Computed values

1. gallium nitride (GaN) [Cmc2₁], Eu-for-Ga substitution, under -1.2% of biaxial strain in the (11-20) plane, 25% Eu: DFT (PBEsol) unit-cell edge length a 3.549 Å, lattice parameter b 5.444 Å, c-axis length 5.121 Å, ⟨d⟩ from the doped site to its 4 NNs 2.180 Å, ΔV/V (per-atom volumes) 10.67 %
2. BiSb₃Se₂Te₄ [R3m]: PBE+D3(BJ) unit-cell edge length a 4.218 Å, c-axis length 58.67 Å
3. B4AlSb5 [Cm]: DFT (PBE) unit-cell edge length a 6.696 Å, lattice parameter b 19.44 Å, c-axis length 3.844 Å
4. NbNi₃ [Pmmn]: DFT (PBEsol) unit-cell edge length a 4.195 Å, lattice parameter b 5.048 Å, c-axis length 4.496 Å [expt.: a = 4.26, b = 5.116, c = 4.565 Å (diffraction, on the paper's own axes)]
5. HfO₈TiV₂ [Pm], Cl-for-O substitution (site 6 of 8), 6.25% Cl: DFT (PBEsol) unit-cell edge length a 5.908 Å, lattice parameter b 3.728 Å, c-axis length 9.205 Å, ⟨d⟩ from the doped site to its 2 NNs 2.341 Å, ΔV/V (per-atom volumes) 1.861 %
6. CuGaTe2 [R-3m], Pb substituting for Cu, 1 in 7: DFT (PBE) unit-cell edge length a 4.103 Å, c-axis length 19.88 Å, ⟨d⟩ from the doped site to its 6 NNs 3.073 Å, ΔV/V (per-atom volumes) 4.339 %
7. Ag₃Li [P6₃/mmc], Cu-for-Li substitution, 16.7% Cu: r2SCAN meta-GGA unit-cell edge length a 5.700 Å, c-axis length 4.671 Å, ⟨d⟩ from the doped site to its 12 NNs 2.834 Å, ΔV/V (per-atom volumes) -0.956 %
8. In3Ga2AlAs6 [P3m1], Sn substituting for As (site 6 of 6), 1 in 18: DFT (PBEsol) unit-cell edge length a 4.187 Å, c-axis length 20.43 Å, ⟨d⟩ from the doped site to its 4 NNs 2.659 Å, ΔV/V (per-atom volumes) 1.342 %
9. Ti2ReB2 [P4/mbm]: r2SCAN meta-GGA unit-cell edge length a 5.932 Å, c-axis length 3.173 Å [expt.: a = 5.898, c = 3.189 Å (diffraction)]
10. Hf5N5O2 [C2/m], V substituting for Hf (next to 4 N and 2 O), 1 in 15: DFT (PBE) unit-cell edge length a 10.38 Å, lattice parameter b 3.071 Å, c-axis length 9.123 Å, ⟨d⟩ from the doped site to its 6 NNs 2.139 Å, ΔV/V (per-atom volumes) -1.182 %
11. BaNb₂O₆Sr [P4/mmm]: DFT (PBE) unit-cell edge length a 5.789 Å, c-axis length 4.084 Å
12. SnSi2CGe2 [Imm2]: DFT (PBE) unit-cell edge length a 3.840 Å, lattice parameter b 11.32 Å, c-axis length 5.426 Å, crystallographic density Dx 4.675 g cm⁻³, nearest-neighbor distance averaged over all atoms 2.136 Å, minimum distance between any two atoms 1.898 Å